Crystal; Symmetry; System; Method; Remark; Result; experimental value
NiCoRuSi6; I4mm; -; DFT-PBE; -; density of states within about 0.2 eV of the Fermi level 0.399 states/eV per atom; -
AlScBi2O6; R3; -; MACE-MPA-0 (machine-learned potential); -; bulk modulus 94 GPa; -
SrMg2Bi2; P-3m1; -; PBE0@PBE; -; calculated band gap 1.62 eV; -
tetragonal BaTiO3; P4mm; +2.4% biaxial strain in the (100) plane, other dimensions held; DFT-PBE; -; calculated smallest direct gap 2.323 eV; unstrained BaTiO3 (tetragonal, P4mm): smallest direct gap = 3.13 eV (single crystal, 298 K, from k^2 extrapolation, optical absorption edge)
NiAs-type chromium(II) telluride; P63/mmc; biaxial ε∥ = +1%, (0001) plane; DFT-PBEsol; not the ground state; net magnetic moment 0.00 μB/atom; unstrained CrTe (NiAs-type hexagonal, P63/mmc): saturation moment per atom = 1.15 μB (2 K, vibrating sample magnetometry)
ScKPBr; R3m; -; hybrid DFT (HSE06); -; calculated band gap 3.08 eV; -
ordered PdTe0.5Se0.5S; P21; P = 8 GPa; rVV10; -; "lattice constant a 6.156 Å; lattice constant b 6.087 Å; lattice constant c 6.167 Å; density 6.949 g/cm³; mean distance to the nearest neighbour 2.404 Å; shortest distance from S to its first shell of neighbours 2.281 Å"; -
Re4S5Se3; Pm; -3% biaxial strain in the (001) plane; PBE+D3(BJ); -; "density of states within about 0.4 eV of the Fermi level 0.274 states/eV per atom; energy relative to the unstrained cell 25.73 meV/atom; mean in-plane stress, positive in tension -7.770 GPa"; -
CuAgRbBr4; P4/nmm; -; MACE-MPA-0 (machine-learned potential); -; "transverse speed of sound in a polycrystal 1.588 km/s; elastic Debye temperature 159.1 K"; -
HfPbSc2O6; P4/mmm; -; DFT-PBE; -; mean electron effective mass 0.40 m_e; -
aluminium nitride; P-6m2; -; DFT-PBEsol; doubtful: it includes the strain energy of another functional's geometry; energy relative to the wurtzite structure 766.2 meV/atom; -
ReMoS2Te2; -; ultrathin sheet, -1.2% uniaxial strain along the shortest lattice vector; DFT-PBEsol; -; "lattice constant a 3.202 Å; lattice constant b 5.747 Å; mean distance to the nearest neighbour 2.483 Å; height between the outermost atoms 3.634 Å; shortest distance from Mo to its first shell of neighbours 2.388 Å; longest distance from Mo to its first shell of neighbours 2.477 Å"; -
ordered W0.5Mo0.5; Cmmm; biaxial ε∥ = -2%, (010) plane; PET-OMat-S (machine-learned potential); -; lowest optical phonon at the zone centre (negative if imaginary) 157.6 cm⁻¹; -
ordered Ga1.5Al1.5N2Sb; P3m1; -; rev-vdW-DF2; -; formation energy -0.72 eV/atom; -
α-titanium; P63/mmc; -; DFT-PBE; -; "density of states within about 0.2 eV of the Fermi level 1.096 states/eV per atom; mean Fermi velocity 2.703 10⁵ m/s"; -
Ti3TaSi4; Pmmm; -; RPBE; -; calculated band gap 0.00 eV; -
cubic Ti2CuS4; -; biaxial ε∥ = -1%, (001) plane; DFT (r2SCAN); -; "density 3.881 g/cm³; mean distance to the nearest neighbour 2.291 Å; shortest distance from Cu to its first shell of neighbours 2.232 Å; longest distance from Cu to its first shell of neighbours 2.232 Å; strain normal to the (001) plane 1.049 %"; -
ordered Ga0.5In0.5P0.5Sb0.5; C2/m; -; DFT-PBEsol; -; volume 21.3 Å³/atom; -
MnP-type NiSi; Pnma; -2% uniaxial strain along [001]; PET-OMat-S (machine-learned potential); -; volume 12.1 Å³/atom; unstrained NiSi (Pnma): volume = 12.09 Å³/atom (diffraction)
alpha-caesium tin iodide; Pm-3m; -1.2% uniaxial deformation along [111]; GLLB-SC; -; calculated band gap 0.75 eV; -
ordered Al0.5In1.5O3; R3; -; SevenNet-l3i5 (machine-learned potential); -; bulk modulus 164 GPa; -
Ga3NPAs; P3m1; biaxial ε∥ = +1.2%, (11-20) plane; DFT-PBEsol; -; "density of states within about 0.2 eV of the Fermi level 0.086 states/eV per atom; energy relative to the unstrained cell 2.652 meV/atom; mean in-plane stress, positive in tension 2.036 GPa"; -
ordered In0.75Ga0.25H3; R-3m; -; DFT (LDA); -; "elastic constant C44 21.26 GPa; Poisson's ratio (Hill average) 0.181; longitudinal speed of sound in a polycrystal 4.558 km/s; transverse speed of sound in a polycrystal 2.844 km/s; elastic Debye temperature 376.3 K"; -
CrNiAs; P-62m; +4.5% shear strain between [11-20] and [1-100]; revPBE; -; "density of states within about 0.2 eV of the Fermi level 0.363 states/eV per atom; spin polarisation near the Fermi level 13.94 %; largest spin moment on one atom 3.408 μB; energy relative to the unstrained cell 5.204 meV/atom; shear stress 2.607 GPa"; unstrained CrNiAs (P-62m): ordered moment = 1.25 μB (powder, for Cr, neutron diffraction)